First-principles data

Compound  Symmetry  System  measured  Method  Remark  Result
cubic perovskite RbMnF3  Pm-3m  -  -  DFT (PBE)  -  largest local magnetic moment (spin contribution) 4.786 μB
AuFeOS  R3m  +2.4% equibiaxial strain in (0001), other strain components zero  -  rev-vdW-DF2  -  largest local magnetic moment (spin contribution) 1.736 μB; E_strain 11.63 meV atom⁻¹; mean biaxial stress (tension positive) 5.177 GPa
Fe3InO6  R3  -  -  r²SCAN+rVV10  -  largest local magnetic moment (spin contribution) 4.052 μB
KNaNiF4  Fmm2  at 7.5 GPa  -  r2SCAN meta-GGA  -  largest local magnetic moment (spin contribution) 1.691 μB
Mn7Rh2AgO12  C2  -  -  r2SCAN meta-GGA  -  largest local magnetic moment (spin contribution) 4.500 μB
K2NiVF8  P2/c  -  -  PBE+U  -  largest local magnetic moment (spin contribution) 1.840 μB
Li2ZnV2O7  P-42_1m  -  -  r2SCAN meta-GGA  -  largest local magnetic moment (spin contribution) 0.000 μB
iron(II,III) sulfide  F-43m  -  Fe3S4 (Fd-3m): ordered moment 3 μB (for Fe, 10 K, neutron powder diffraction)  DFT (PBEsol)  -  largest local magnetic moment (spin contribution) 1.264 μB
AgPbCrF6  P-31c  -  -  PBE+U  -  largest local magnetic moment (spin contribution) 2.920 μB
NbMo2ReS8  P3m1  -  -  PBE+D3(BJ)  doubtful  largest local magnetic moment (spin contribution) 0.457 μB
Ba2InReO6  Fm-3m  -  -  DFT (PBE)  doubtful  largest local magnetic moment (spin contribution) 0.906 μB
LiNbO3-type nickel titanate  -  (0001)-plane biaxial strain: +2%  unstrained NiTiO3 (trigonal, R-3): ordered moment 2.2 μB (for Ni, 4.2 K)  r2SCAN meta-GGA  -  largest local magnetic moment (spin contribution) 1.614 μB; E_strain 8.071 meV atom⁻¹; mean biaxial stress (tension positive) 6.661 GPa